First-principles data

Calculations on InGaNSb (P3m1) with PBE+D4 yield a cell volume per atom of 22 Å^3/atom.

Calculations on a neutral P vacancy defect (Vac_{P}) (next to 6 Os and 3 Ti) in TiOsP (P31m) (27-atom supercell) with SCAN yield a DOS near EF (about ±0.4 eV) of 0.464 states/eV per atom.

Calculations on the ordered Hf0.5Zr0.5(11-20) surface (P-6m2) (t_film = 7.9 Å) with DFT (PBEsol) (remark: doubtful) yield a DOS near EF (about ±0.2 eV) of 0.937 states/eV per atom.

With PBE0@PBE, we obtain for lithium chloride (LiCl) (Immm) (biaxially strained by +1.6% in the (110) plane) a calculated max. energy gap near EF of 8.439 eV and a calculated electronic gap between occupied and empty levels of 8.439 eV. Measurements on unstrained LiCl (NaCl structure, Fm-3m) find a band gap of 9.4 eV.

Calculations on Si3Ge2Sn (P3m1) with SevenNet-0 (machine-learned potential) yield a minimum optical phonon frequency ω_min at the Γ point (imaginary modes negative) of 56.03 cm^-1.

Calculations on the ordered PbSe0.5Te0.5(11-20) surface (R-3m) (t_film = 8.9 Å) with PET-MAD-S 1.6 (machine-learned potential) yield a surface energy γ of 0.3 J/m2.

With HSE06@PBE, we obtain for the CuPt-ordered GaP0.5As0.5(11-20) surface (t_film = 7.8 Å) an EA of 3.8 eV.

With DFT (PBEsol), we obtain for CsCl-type cobalt monosilicide a DOS near EF (about ±0.2 eV) of 0.893 states/eV per atom, a spin polarization around the Fermi energy of -53.35 % and a highest spin magnetic moment among all atomic sites of 0.473 μ_B.

With PW91, we obtain for the rock-salt sodium fluoride(0 0 1) surface (Fm-3m) (t_film = 7.0 Å) a calculated direct gap Eg,dir of 5.590 eV. Experiment gives bulk NaF (Fm-3m) a band gap of 11.5 eV.

With r2SCAN meta-GGA, we obtain for Cl substituting for O (Cl_{O}) (2-fold site) in zinc tungstate (ZnWO4) (P2/c) (1/16 substitution) a lattice constant a of 4.766 Å, a unit-cell edge length b of 5.931 Å, a c lattice constant of 4.982 Å, a mean dopant–nearest-neighbour distance of 2.280 Å and a relative change in volume per atom of 6.832 %.

With RPBE, we obtain for the Pb2SnSe3(1 0 0) surface (Immm) (t_film = 4.3 Å) a calculated direct gap Eg,dir of 1.589 eV. When Pb2SnSe3 (alloy, Fm-3m) is measured, the band gap is 0.1 eV (film, doped, 2 K, infrared Landau-level magneto-spectroscopy).

Calculations on the CoCuSn2(10-10) surface (P-3m1) (t_film = 10.3 Å) with PET-OMat-S (machine-learned potential) yield a surface energy γ of 0.9 J/m2.

Calculations on ferroelectric LiNbO3 (R3c) with DFT-LDA yield a calculated band-gap energy of 3.4 eV. In the lab, LiNbO3 (R3c) shows a band gap of 4.0 eV (approximate).

With HSE03, we obtain for NbTiO4 (I-4m2) a calculated band-gap energy of 0.0 eV.

Calculations on a neutral Ga-on-As antisite (Ga_{As}) (next to 3 Ga and 1 In) in ordered In0.5Ga0.5Sb0.25As0.75 (R3m) (32-atom cell, μi = μi(pure element)) with DFT (PBE) yield a defect formation enthalpy ΔHf of 1.3 eV.

Calculations on the matlockite-type SrFBr(1 0 0) surface (P4/nmm) (t_film = 8.3 Å) with r2SCAN meta-GGA yield a surface energy γ of 0.5 J/m2.